Calculated properties

* tetragonal IrRh4Al5 [P4/m, No. 83], neutral vacant Al site (next to 8 Rh), 30-site supercell: DFT (PBEsol) mean radial displacement of the defect's first coordination shell (positive outward) -0.002 Å, greatest distance moved by any host atom 0.063 Å
* SrZnO2 [Pnma], (001) surface, 16.9 Å film: DFT (PBEsol) average distance from each atom to its closest neighbor 2.075 Å, extent of the slab's atomic coordinates along the surface normal 15.58 Å, shortest nearest-neighbor distance 1.871 Å
* rhombohedral ScInAlGaO6 [R3, No. 146]: DFT (PBEsol) ΔHf -2.56 eV per atom
* AuO2, (001) surface slab, thickness ≈ 7 Å, Sb substituted for the outermost Au: DFT (PBEsol) average DOS within approximately ±0.2 eV of the Fermi level 0.263 states/eV per atom
* tetragonal ordered KBr0.5Cl0.5 [P4/mmm, No. 123]: DFT (PBE) (remark: doubtful: it includes the strain energy of another functional's geometry) mixing enthalpy with respect to Fm-3m KCl and Fm-3m KBr 8.744 meV atom⁻¹
* rhombohedral Bi2ScTiO6 [R3, No. 146]: SevenNet-0 (machine-learned potential) (remark: doubtful: the cell and its end members may not have kept one structure) mixing enthalpy with respect to R3c BiScO3 and R3c BiTiO3 -8.014 meV atom⁻¹
* CoCO3 [R-3c], Ni substituting for Co, 1 in 8: DFT (PBE) total spin magnetic moment of the cell 1 μ_B, largest local spin magnetic moment μ_spin 2.580 μ_B
* FeSi-type AuBe(001) surface, 7.0 Å thick film: DFT (PBEsol) calculated energy gap 0.00 eV; vs measured: bulk AuBe (P213): band gap = 0 eV (a metal, no gap)
* tetragonal Ni2FePt [P4/mmm, No. 123]: DFT (PBE) net magnetic moment μ 1.17 μ_B/atom
* monoclinic ordered PbS0.8Se0.2 [C2/m, No. 12], neutral vacant Pb site (next to 4 S and 2 Se), 30-site supercell: hybrid DFT (HSE06) calculated maximum bandgap in the neighbourhood of the Fermi energy 1.154 eV, calculated HOMO-LUMO energy gap ΔEHL 0.000 eV
* MgZnCl4 [P2/m]: HSE06@PBE calculated maximum bandgap in the neighbourhood of the Fermi energy 5.827 eV, calculated HOMO-LUMO energy gap ΔEHL 5.827 eV
* monoclinic InS [C2/m, No. 12], nanosheet, N = 2 layers: PBE+D3(BJ) calculated lowest direct bandgap 2.014 eV; vs measured: bulk InS (orthorhombic, Pnnm): smallest direct gap = 2.58 eV (single crystal, 10 K, optical absorption)